Simulation summary

1. Ga3Al2P5 (Imm2), (100) surface, 7.7 Å film: HISS calculated bandgap energy 2.4 eV
2. CuZr4Se4S4 (F-43m): HSE06 D(E) averaged from about 0.4 eV below to about 0.4 eV above E_F 0.263 states/eV per atom
3. GaZrSc2N (P4/mmm), neutral vacancy on the scandium sublattice (VSc), 30 atoms/cell: HSE12s+SOC D(E) averaged from about 0.4 eV below to about 0.4 eV above E_F 0.401 states/eV per atom
4. delta′-Ti2N (I41/amd), (101) surface, 3.7 Å film: HSE06 calculated bandgap energy 0.0 eV
5. Mo3TiSe7Te (P1), bismuth dopant on a selenium site (BiSe) (site 3 of 7), 1 out of 14: r2SCAN+rVV10+SOC (remark: doubtful: it includes the strain energy of another functional's geometry) substitutional energy 2.1 eV
6. YSc2AlN4 (R-3m), neutral Al-on-Y antisite, 32-atom cell, from the pure elements: r2SCAN+rVV10 formation enthalpy 1.9 eV
7. silver indium disulfide(100) surface (Pmn2_1), d_slab = 8.2 Å: PBEsol+D3(BJ) ionisation energy 5.8 eV
8. Y2Se2Te (Immm), antimony dopant on a tellurium site (SbTe), 1 out of 7: vdW-DF-C09 M_tot per cell 1 Bohr magnetons, largest single-site spin moment (m_max) 0.654 Bohr magnetons
9. TaBiBa2O6 (C2/m), nickel dopant on a bismuth site (NiBi), 1 out of 4: HISS (remark: doubtful: the moment doesn't fit the electron count, so bands are partly filled on this k-mesh) calculated largest gap near E_F 3.735 eV, calculated occupied-unoccupied gap 0.000 eV, M_tot per cell 2 Bohr magnetons, largest single-site spin moment (m_max) 1.806 Bohr magnetons [experimental value: TaBiBa2O6 (R-3): band gap = 3.2 eV (film, 40 nm, optical absorption)]
10. GeSi5 (P-6m2), neutral vacancy on the silicon sublattice (VSi) (site 4 of 5), 48-atom simulation cell, Ge-rich chemical potentials: r2SCAN+rVV10 (remark: doubtful: the cell, or its vacuum, may be too small for this result) formation enthalpy 3.0 eV
11. Os2NpSi2(100) surface (I4/mmm), d_slab = 4.1 Å: PBEsol+SOC magnetic moment 0.4 Bohr magnetons per atom
12. SrAlSiH (P3m1), (11-20) surface, 8.4 Å film: HSE06 ionisation energy 4.3 eV
13. Au2Ag (I4/mmm), (001) surface, 18.4 Å film: r2SCAN+SOC workfunction 5.0 eV
14. Al3Au2RhHf3(10-10) surface (P-62m), d_slab = 11.5 Å: vdW-DF-cx (remark: doubtful: it includes the strain energy of another functional's geometry) surface energy per unit area 2.4 J m-2
15. Zn5HgS3Se3 (Pm), chlorine dopant on a sulfur site (ClS) (next to 2 Hg and 2 Zn), 1 out of 6: rev-vdW-DF2 (remark: doubtful: it includes the strain energy of another functional's geometry) substitutional energy 0.6 eV
16. BaPtSi3 (I4mm), neutral Si vacancy (5-fold site), 25-atom cell: r2SCAN D(E) averaged from about 0.4 eV below to about 0.4 eV above E_F 0.311 states/eV per atom
17. Zn3La5 (P4/mmm): HSE06 D(E) averaged from about 0.4 eV below to about 0.4 eV above E_F 0.830 states/eV per atom
18. Zn2MgO3(110) surface (C222_1), d_slab = 8.6 Å: r2SCAN calculated direct band gap 1.860 eV [experimental value: Zn2MgO3 (alloy, P63mc): band gap = 3.99 eV (film, optical transmission)]
19. ZnCu4Ca2Si3 (P-4m2): r2SCAN D(E) averaged from about 0.4 eV below to about 0.4 eV above E_F 0.373 states/eV per atom
20. B20 iron monosilicide(001) surface, d_slab = 6.6 Å: PBEsol (remark: doubtful) surface energy per unit area 2.6 J m-2
21. SnNi5 (R32), cobalt dopant on a nickel site (CoNi) (next to 9 Ni and 3 Sn), 1 out of 20: TM DOS spin polarization near E_F -28.13 %, M_tot per cell 5.196 Bohr magnetons, largest single-site spin moment (m_max) 1.425 Bohr magnetons
22. VWPd4 (P4/mmm): r2SCAN atomic volume 15 Å³ per atom
23. plumbic oxide (Pnma), yttrium dopant on a lead site (YPb), 1 out of 8: r2SCAN substitutional energy -5.6 eV
24. Al3MnLa (Pm-3m): HSE06 calculated bandgap energy 0.0 eV
25. Zn4MgS3Te2 (Cm), neutral vacancy on the tellurium sublattice (VTe) (next to 3 Mg and 1 Zn), 30 atoms/cell: HSE06 calculated largest gap near E_F 0.906 eV, calculated occupied-unoccupied gap 0.906 eV
26. fluorite-type Sn2Pt(311) surface (Fm-3m), d_slab = 9.7 Å: r2SCAN+rVV10 surface energy per unit area 1.0 J m-2
27. TaNb3V2C3 (P3m1), neutral Ta vacancy, 36-atom cell, from the pure elements: HSE06 (remark: doubtful: it includes the strain energy of another functional's geometry) formation enthalpy 5.2 eV
28. SnGaMg5 (P4/mmm), aluminum dopant on a gallium site (AlGa), 1 out of 8: r2SCAN substitutional energy 0.7 eV
29. SnHf8(100) surface (I4/mmm), d_slab = 4.7 Å: PBEsol mean nearest-neighbour distance 2.934 Å, vertical distance between the film's topmost and bottommost nuclei 2.934 Å, minimum atomic pair distance r_min 2.869 Å
30. 1T-niobium(IV) selenide, zinc dopant on a niobium site (ZnNb), 1 out of 9: r2SCAN+rVV10 cell parameter a 3.530 Å, lattice constant c 6.213 Å, average of the 6 shortest interatomic distances from the doping site 2.619 Å, relative change in mean atomic volume 1.273 %
31. In3Pd2Mg2(100) surface (C2/m), d_slab = 9.1 Å: SCAN+rVV10 (remark: doubtful: it includes the strain energy of another functional's geometry) surface energy per unit area 1.1 J m-2
32. AgPtO2 (P2/m), palladium dopant on a silver site (PdAg) (site 2 of 2), 1 out of 6: HSE06 substitutional energy 0.3 eV